DFT results

Crystal, Space group, Method, B_0 [GPa], experimental value
CdZn7Te8, R3m, bond-order (force field), 53, -
WV6N7, R-3, PET-OMat-S (machine-learned potential), 279, -
Mn3Ga, Pm-3n, PET-OMat-S (machine-learned potential), 177, -
CsKMgSe2, P-4m2, DFT (LDA), 28, -
BaSrZrSnO6, P4_2/mmc, MACE-MPA-0 (machine-learned potential), 142, -
InGaSe2, P4/mmm, SevenNet-l3i5 (machine-learned potential), 47, -
bcc W, -, DFT-PBE, 311, "bulk modulus = 310 GPa (bcc, 298 K)"
CdO, Fm-3m, WC, 142, "bulk modulus = 150 GPa (powder, high-pressure X-ray diffraction)"